BaGaGeH (P3m1), +3% biaxial strain in the (11-20) plane by PBE+D3 => strain-induced change in total energy 10.78 meV per atom, average in-plane stress (tensile positive) 2.492 GPa
AsSc (Fm-3m, No. 225), in the unit cell of ScP by PBE => mean nearest-neighbour (NN) spacing 2.655 angstrom, average distance from the As site to its 6 nearest neighbors 2.655 angstrom
Te-I by LDA (remark: doubtful) => elastic modulus C44 49.96 GPa, ν (Hill average) 0.241, isotropic aggregate VP 3.341 km/s, S-wave velocity of the polycrystalline material 1.951 km/s, θD from elastic constants 204.1 K [experimental value: C44 31.8 GPa (single crystal), Poisson's ratio 0.33 (hexagonal), longitudinal speed of sound 2610 m/s, transverse speed of sound 1.41 km/s (polycrystal, 98% dense, ultrasonic pulse-echo), Debye temperature 153 K (trigonal)]
MoS8V2W (P-6m2, No. 187), (0001) biaxial strain, ε∥ = +1.5%, ε⊥ = 0 by rev-vdW-DF2 => mean nearest-neighbour (NN) spacing 2.394 angstrom, shortest V–X distance (X in the first shell) 2.366 angstrom, longest V bond length in the first coordination shell 2.367 angstrom
D022 Al3Hf by PBEsol => calculated VBM–CBM gap 0.00 eV
GaAlAs2 (P3m1), +1.2% biaxial strain in the (0001) plane by r2SCAN => average electron effective mass 0.15 m₀
FeInGaO4 (R3m) by rVV10 (remark: not the ground state) => net magnetic moment μ 0.59 μB per atom
Co4Mn5V (P4/mmm, No. 123) by PBEsol (remark: doubtful) => electronic density of states near the Fermi level (within about 0.2 eV) 0.931 states/eV per atom, spin polarisation in the vicinity of the Fermi level 66.14 %, largest local spin magnetic moment μ_spin 2.793 μ_B
CdMg3O6Zn2 (Pm, No. 6) by SevenNet-0 (machine-learned potential) (remark: without LO-TO splitting) => highest-frequency Γ mode without LO–TO splitting 569 1/cm
AlAsNi2 (Pmc21, No. 26), +1% isotropic strain within the (100) plane by PBEsol => electronic density of states near the Fermi level (within about 0.2 eV) 0.359 states/eV per atom, strain-induced change in total energy 1.193 meV per atom, average in-plane stress (tensile positive) 1.573 GPa
Hf2O8TaZr (Pmm2, No. 25) by PBE => longest Ta bond length in the first coordination shell 2.049 angstrom
zinc blende Si0.5Ge0.5, +1.5% isotropic strain within the (001) plane by PBE (remark: doubtful: the result may have an error that comes from the set-up or the analysis) => average electron effective mass 0.29 m₀